Computed values

Within HSE06, Cu2BeSiTe4 (I-42m) is found to have a volume per atom of 25.2 Å³ per atom.

Within r²SCAN, AsScTi (P4/nmm, #129) (remark: the magnetic order is undecided) is found to have a net spin moment of 0.00 μB per atom.

Within r²SCAN, B8NiPd15 (Cm, #8) is found to have a volume per atom of 12.5 Å³ per atom.

BaGeO9Si3 (P-6c2, #188) was studied in r2SCAN+rVV10, where its volume per atom equals 12.8 Å³ per atom.

AsIn3Se6 (P-1, #2) was studied in HSE06+D3, where its formation energy equals -0.49 eV/atom.

Within r²SCAN, Ir2Mn (Immm, #71) is found to have a mass density of 17.60 g/cm^3, an E_hull (compound itself excluded from the hull) of 95 meV atom⁻¹, an E_coh of 6.04 eV/atom and a DOS at EF of 0.85 per eV per atom.

Within r2SCAN+rVV10, Ga2O6Sr3 (P21, #4) is found to have an effective mass of electrons of 0.41 m_0.

Within r2SCAN+rVV10, the (111) AgGaMgTe3 surface (Cc, #9) is found to have a surface energy of 0.47 J/m2.

Ca2O8V3 (C2/m, #12) was studied in r²SCAN, where its incompressibility equals 129 GPa.

Within r²SCAN, ordered W0.9375Mo0.0625Rh3 (Fmm2, #42) is found to have a mass density of 14.40 g/cm^3, an E_hull (compound itself excluded from the hull) of 0 meV atom⁻¹, an E_coh of 6.31 eV/atom and a DOS at EF of 0.75 per eV per atom.

Within HSE06, Ca3Bi2Te6 (R-3m) is found to have a theoretical direct band gap of 1.52 eV and a bandgap calculated with spin–orbit coupling (SOC) of 0.48 eV.

Within r²SCAN, the (112) Be12Ta surface (I4/mmm, #139) is found to have a surface energy of 2.54 J/m2.

Within r2SCAN with independent particles and HSE06's gap, at 589 nm, Hf2TiO6 (Pbcn) (gap: HSE06, wavelength: 589, thickness: 500) is found to have an index of refraction at λ = 589 nm (if hν is below the direct bandgap) of 2.18 and a birefringence at 589 nm (if below the direct band gap) of 0.088.

O24Pb8SnTi7 (Pm-3m, #221) was studied in HSE06, where its volume per atom equals 12.2 Å³ per atom.

Within r2SCAN+rVV10, Ca3Mg4Sn4 (Immm, #71) is found to have an incompressibility of 46 GPa.

Within r²SCAN, a dilute C impurity in MoN2Ti (Pmmn, #59) is found to have an enthalpy of solution of C substituting for N of 0.42 eV, an enthalpy of solution of C substituting for N at the solubility limit of 0.86 eV and a misfit volume of substitutional carbon on the nitrogen sublattice of 0.7 Å^3.

the (103) Si2Sr3 surface (P43212, #96) was studied in r²SCAN (remark: perhaps lowered by a distortion), where its surface energy equals 0.70 J/m2.

Measurements on MgY (Pm-3m) find a formation enthalpy of -25.3 kJ/mol, or -0.131 eV per atom (by calorimetry). Within r2SCAN+rVV10, B2 MgY (Pm-3m, #221) is found to have a formation energy of -0.11 eV/atom.

CrNi4 (I4/m, #87) was studied in r²SCAN, where its incompressibility equals 200 GPa.

the (110) As26Ga27N surface (F-43m, #216) was studied in r²SCAN, where its r2SCAN molecular adsorption energy of CO2 equals -0.19 eV.

Within r2SCAN, against HSE06's band edges, V_S in monoclinic NaS2Sb (C2/c, #15) is found to have an EC − ED of 1.19 eV and a depth of the defect's deepest level from the nearer band edge of 0.38 eV.

Within r²SCAN, the (100) MoN3Y surface (C2/c, #15) is found to have a surface energy of 1.59 J/m2.

the (10-1) O6Sc3Y surface (P21/m, #11) was studied in r²SCAN, where its surface energy equals 1.49 J/m2.

Within r2SCAN+rVV10, cubic pyrochlore Ge2O7Y2 is found to have a mass density of 5.97 g/cm^3, an E_hull (compound itself excluded from the hull) of -60 meV atom⁻¹ and an E_coh of 6.27 eV/atom.

IrCuAl2 (P4/mmm) was studied in r2SCAN+rVV10, where its average surface energy γ_avg of the Wulff particle equals 1.77 J/m2, its flatness of the crystal's equilibrium form equals 1.096, its particle elongation (Gibbs–Wulff construction) equals 1, its Wulff shape sphericity Ψ equals 0.92 and its ΔEf (5 nm particle) equals -0.429 eV/atom.

Ga2Ge3Sc3 (Cmcm, #63) was studied in r²SCAN, where its incompressibility equals 90 GPa.

Within r²SCAN, Ag12Al5Ca2 (R-3m, #166) is found to have a volume per atom of 18.7 Å³ per atom.

CoO32S8Te7 (P1, #1) was studied in r2SCANh, where its formation energy equals -1.03 eV/atom.

Within r2SCAN+rVV10, BiIn4Se3 (I4/mmm, #139) is found to have a modulus of rigidity (G) of 24 GPa and a Young's modulus E of 64 GPa.

Within HSE06, AgC3N3O (Pbca, #61) is found to have a theoretical direct band gap of 2.98 eV and a bandgap calculated with spin–orbit coupling (SOC) of 2.92 eV.

Within r²SCAN, B2Be2Mo3 (Immm, #71) is found to have a mass density of 7.64 g/cm^3, an E_coh of 5.69 eV/atom and a DOS at EF of 0.324 per eV per atom.

Within r²SCAN, NaHf3N4 (Cmmm) is found to have a modulus of rigidity (G) of 171 GPa and a Young's modulus E of 409 GPa.